DFT results

- CO2-III (Cmce), at 1 GPa: HSE06+D3 volume 13.7 Å³/atom [experiment: CO2 (Pa-3) at ambient pressure: volume 14.82 Å³/atom (150 K, diffraction)]
- ZrSeTe (P21/m), pressure: 4 GPa: r²SCAN+D3(BJ) density of states within about 0.2 eV of the Fermi level 0.177 states/eV per atom
- PbCN2 (P63/mmc): r²SCAN volume 17.4 Å³/atom [experiment: PbCN2 (Pna21): volume 15.75 Å³/atom (diffraction)]
- ordered Ba0.75Ca0.25S (I4/mmm): SevenNet-l3i5 (machine-learned potential) energy relative to the P4/mmm order -7.410 meV/atom
- VSSe (P63mc): r²SCAN+rVV10 (remark: not the ground state; doubtful) bulk modulus 45 GPa
- Hg6TeS5 (P31m): PBEsol shear modulus (Hill average) 14.81 GPa, Young's modulus (Hill average) 40.79 GPa, elastic constant C11 76.06 GPa, elastic constant C12 47.93 GPa, elastic constant C13 40.86 GPa, elastic constant C33 88.99 GPa
- LiSc4Ir2 (R-3m): r²SCAN formation energy -0.75 eV/atom
- Ti4CoAg3 (P4/mmm): r²SCAN+SOC density of states within about 0.2 eV of the Fermi level 0.875 states/eV per atom, largest spin moment on one atom 1.300 μB, largest orbital moment on one atom, in size 0.038 μB
- ordered Cd0.5Hg0.5S (Pna21): r²SCAN+SOC hole mass (harmonic mean over directions) 0.319 m_e
- W7Rh6 (R-3m): SevenNet-0 (machine-learned potential) lowest optical phonon at the zone centre (negative if imaginary) 34.54 cm⁻¹
- CH3N3O2S (P-1), at 0.5 GPa: LDA calculated band gap 3.98 eV
- ZrIr7 (Fm-3m): r²SCAN bulk modulus 331 GPa